compound, symmetry, system, functional, remark, result, experiment
cubic SrFeO₃, -, uniaxial [001] strain of +4.5%, LDA+U, -, magnetization M 0.83 Bohr magnetons per atom, "unstrained SrFeO3 (Pm-3m): saturation moment per atom = 0.7 μB (in a saturating field, 4 K, pulsed-field magnetization along [111])"
HfZr₂SnC₄, P3m1, -, LAK, doubtful: it includes the strain energy of another functional's geometry, ΔHf -0.16 eV per atom, -